Task: estimate the r²SCAN result for ordered Hg0.75Zn0.25Se (space group I-42m).
Answer: a 6.052 Å, cell parameter along the c axis 12.08 Å, D_calc 7.381 g/cm^3 and average nearest-neighbour interatomic distance 2.542 Å

Task: estimate the GGA-PBEsol result for MgAgScTe3 (space group Cm).
Answer: a 14.88 Å, cell length b 4.593 Å, cell parameter along the c axis 6.395 Å, D_calc 4.698 g/cm^3, average nearest-neighbour interatomic distance 2.753 Å and average distance from Mg to its 4 nearest neighbors 2.793 Å

Q: What does r²SCAN give for LaAuSi (space group P63/mmc)?
A: The a is 4.371 Å, the cell parameter along the c axis is 8.485 Å, the D_calc is 8.608 g/cm^3 and the average nearest-neighbour interatomic distance is 2.782 Å.

Q: What does r²SCAN give for ordered Ba0.5Ca0.5 (space group R-3m)?
A: The a is 4.186 Å, the cell parameter along the c axis is 20.92 Å, the D_calc is 2.784 g/cm^3 and the average nearest-neighbour interatomic distance is 4.186 Å.

Task: estimate the HSE result for Cu6SnWSe4S4 (space group Imm2).
Answer: a 7.859 Å, cell length b 7.903 Å, cell parameter along the c axis 11.15 Å, D_calc 5.411 g/cm^3, average nearest-neighbour interatomic distance 2.336 Å and smallest first-neighbour distance of tungsten 2.241 Å

Task: estimate the r²SCAN result for Mg3GeN (space group Pm-3m).
Answer: a 4.229 Å, D_calc 3.502 g/cm^3 and average nearest-neighbour interatomic distance 2.290 Å

Q: What does r²SCAN give for SrMg2Cu2 (space group Fmmm)?
A: The a is 6.146 Å, the cell length b is 6.162 Å, the cell parameter along the c axis is 11.66 Å, the D_calc is 3.962 g/cm^3, the average nearest-neighbour interatomic distance is 2.741 Å and the average distance from Sr to its 16 nearest neighbors is 3.474 Å.

Q: What does GGA-PBEsol give for CsNaCdS2 (space group I-4m2)?
A: The a is 4.385 Å, the cell parameter along the c axis is 14.06 Å, the D_calc is 4.085 g/cm^3 and the average nearest-neighbour interatomic distance is 2.851 Å.

Q: What does r²SCAN give for Ga2AlN3 (space group I-4m2) (-1.5% (110) biaxial strain)?
A: The a is 3.157 Å, the cell parameter along the c axis is 13.15 Å, the D_calc is 5.283 g/cm^3, the average nearest-neighbour interatomic distance is 1.912 Å, the smallest first-neighbour distance of aluminum is 1.885 Å and the maximum first-shell Al–neighbour separation r_max is 1.885 Å.

Measurements on RbLaSe2 (R-3m) find a = 4.431, c = 23.71 Å (153 K, diffraction).
Task: estimate the GGA-PBEsol result for RbLaSe2 (space group R-3m).
Answer: a 4.411 Å, cell parameter along the c axis 23.52 Å, D_calc 4.806 g/cm^3 and average nearest-neighbour interatomic distance 3.115 Å

Q: What does r²SCAN give for yttrium selenide fluoride (YSeF) (space group P63/mmc)?
A: The a is 3.979 Å, the cell parameter along the c axis is 8.002 Å, the D_calc is 5.656 g/cm^3 and the average nearest-neighbour interatomic distance is 2.547 Å.

Q: What does r²SCAN give for tetraindium tritelluride (In4Te3) (space group R-3m)?
A: The a is 4.359 Å, the cell parameter along the c axis is 39.18 Å, the D_calc is 6.508 g/cm^3 and the average nearest-neighbour interatomic distance is 3.078 Å.

Task: estimate the HSE result for ordered Al0.5Ga0.5Sb0.25As0.75 (space group Pmm2).
Answer: a 4.106 Å, cell length b 4.107 Å, cell parameter along the c axis 11.58 Å, D_calc 4.591 g/cm^3, average nearest-neighbour interatomic distance 2.495 Å and smallest first-neighbour distance of antimony 2.605 Å

Q: What does r²SCAN give for AgInAt4 (space group I-4)?
A: The a is 6.674 Å, the cell parameter along the c axis is 12.45 Å, the D_calc is 6.366 g/cm^3, the average nearest-neighbour interatomic distance is 2.863 Å, the smallest first-neighbour distance of indium is 2.850 Å and the maximum first-shell In–neighbour separation r_max is 2.850 Å.

In the lab, TeO2 (P212121) shows a = 4.351, b = 4.898, c = 8.576 Å (diffraction, on the paper's own axes).
Task: estimate the r²SCAN result for gamma-tellurium(IV) oxide (uniaxial strain ∥ [100]: -3.6%) (remark: doubtful: two programs disagree under PBEsol).
Answer: a 4.274 Å, cell parameter along the c axis 8.835 Å and maximum first-shell Te–neighbour separation r_max 2.199 Å

Measurements on As2Se3 (amorphous) find a density of 4.61 g/cm³ (298 K).
Task: estimate the r2SCAN+D3(BJ) result for arsenic(III) selenide (As2Se3) (space group P-3m1).
Answer: a 3.759 Å, cell parameter along the c axis 9.502 Å, D_calc 5.524 g/cm^3 and average nearest-neighbour interatomic distance 2.648 Å